* AlB3NAs3 [Pm]: PBEsol (remark: without LO-TO splitting) highest-frequency Γ mode without LO–TO splitting 965 cm^-1
* CaPd2As2 [I4/mmm]: PBEsol (remark: without LO-TO splitting) highest-frequency Γ mode without LO–TO splitting 249 cm^-1
* Rh3Pd3Zn3InGa2 [Cmm2], at p = 2 GPa: PBEsol (remark: without LO-TO splitting) highest-frequency Γ mode without LO–TO splitting 244 cm^-1
* FePb2 [P42/mnm]: PBEsol (remark: not the ground state; without LO-TO splitting) highest-frequency Γ mode without LO–TO splitting 248 cm^-1
* AuAgIn4 [P4/mmm]: HSEsol (remark: without LO-TO splitting) highest-frequency Γ mode without LO–TO splitting 157 cm^-1
* ordered Hg0.2Cd0.8S0.2Te0.8 [R3m]: r²SCAN (remark: without LO-TO splitting) highest-frequency Γ mode without LO–TO splitting 265 cm^-1
* B4P3Sb [Amm2], +1.5% uniaxial strain along [001]: PBEsol (remark: without LO-TO splitting) highest-frequency Γ mode without LO–TO splitting 782 cm^-1
* Zn2ScNO2 [Cmc21], same cell size and shape as Zn2GaNO2: HSE06 (remark: without LO-TO splitting) highest-frequency Γ mode without LO–TO splitting 676 cm^-1
* Rb2CdCl4 [I4/mmm]: PBEsol (remark: without LO-TO splitting) highest-frequency Γ mode without LO–TO splitting 250 cm^-1
* RbTlO [R3m]: HSE12s+SOC (remark: without LO-TO splitting) highest-frequency Γ mode without LO–TO splitting 352 cm^-1
* TaNbCu3Al3 [P4mm]: PET-OMAD-S (machine-learned potential) (remark: without LO-TO splitting) highest-frequency Γ mode without LO–TO splitting 344 cm^-1
* HgIn4As4S [R3m]: PBEsol (remark: without LO-TO splitting) highest-frequency Γ mode without LO–TO splitting 300 cm^-1
* NiSnF6 [R-3]: PBEsol (remark: without LO-TO splitting) highest-frequency Γ mode without LO–TO splitting 575 cm^-1
* Sr2AgAl [P4/mmm]: SG4 (remark: without LO-TO splitting) highest-frequency Γ mode without LO–TO splitting 179 cm^-1
* MgYIr2In2 [P-3m1]: SevenNet-0 (machine-learned potential) (remark: doubtful: it relaxed to a cell whose proportions differ from the given one's by over 8%; without LO-TO splitting) highest-frequency Γ mode without LO–TO splitting 272 cm^-1
* ScRhGa5 [P4/mmm]: PBEsol (remark: without LO-TO splitting) highest-frequency Γ mode without LO–TO splitting 266 cm^-1
* NaLiH4O2BrI [Pm], at 2 GPa: r²SCAN (remark: without LO-TO splitting) highest-frequency Γ mode without LO–TO splitting 3546 cm^-1
* NbPt [P2/m]: r²SCAN (remark: without LO-TO splitting) highest-frequency Γ mode without LO–TO splitting 230 cm^-1
* BaPdCdGa [R3m]: PBEsol (remark: without LO-TO splitting) highest-frequency Γ mode without LO–TO splitting 173 cm^-1
* RaPbWO6 [P312]: PET-MAD-S 1.6 (machine-learned potential) (remark: without LO-TO splitting) highest-frequency Γ mode without LO–TO splitting 760 cm^-1
* MnSiO3 [R-3], +0.8% equibiaxial strain in (0001): HISS (remark: without LO-TO splitting) highest-frequency Γ mode without LO–TO splitting 824 cm^-1
* 2H-WSe2 [P63/mmc], +2.4% [11-20]/[1-100] shear strain: PET-OMAD-S+D3(BJ) (machine-learned potential) (remark: without LO-TO splitting) highest-frequency Γ mode without LO–TO splitting 312 cm^-1 [expt.: unstrained WSe2 (P63/mmc): highest zone-centre phonon 310 cm⁻¹ (resonant Raman scattering)]
* wurtzite InP [P63mc], -2.4% uniaxial strain parallel to [11-20]: PBEsol (remark: without LO-TO splitting) highest-frequency Γ mode without LO–TO splitting 330 cm^-1 [expt.: unstrained InP (zinc blende (B3), F-43m): highest zone-centre phonon 306.9 cm⁻¹ (confocal micro-Raman)]
* Cd6SeS3Te2 [C2], +1.2% shear strain between [100] and [010]: r²SCAN (remark: without LO-TO splitting) highest-frequency Γ mode without LO–TO splitting 266 cm^-1
* NaLi2As [Fm-3m]: PET-OMat-S (machine-learned potential) (remark: without LO-TO splitting) highest-frequency Γ mode without LO–TO splitting 317 cm^-1
* ordered Cd0.5Zn0.5SiAs2 [I-4], under biaxial strain of +2% in the (100) plane, other dimensions fixed: PET-MAD-S 1.6 (machine-learned potential) (remark: without LO-TO splitting) highest-frequency Γ mode without LO–TO splitting 366 cm^-1
* Au2HgSiSe2Te2 [Fmm2]: PET-MAD-S 1.6 (machine-learned potential) (remark: without LO-TO splitting) highest-frequency Γ mode without LO–TO splitting 355 cm^-1
* Mg4IrCu [I422], at 5 GPa: HSE06 (remark: without LO-TO splitting) highest-frequency Γ mode without LO–TO splitting 327 cm^-1
* K2MgSnSe4 [I-4]: PET-OMAD-S (machine-learned potential) (remark: without LO-TO splitting) highest-frequency Γ mode without LO–TO splitting 302 cm^-1
* MoP [P-6m2]: HISS (remark: without LO-TO splitting) highest-frequency Γ mode without LO–TO splitting 437 cm^-1 [expt.: highest zone-centre phonon 409 cm⁻¹ (single crystal, Raman at room temperature)]
* Ba2CaH6 [Fm-3m]: PBEsol (remark: without LO-TO splitting) highest-frequency Γ mode without LO–TO splitting 1164 cm^-1
* ordered PtS0.75Se1.25 [P3m1], under biaxial strain of +3% in the (0001) plane, other dimensions fixed: rVV10 (remark: without LO-TO splitting) highest-frequency Γ mode without LO–TO splitting 276 cm^-1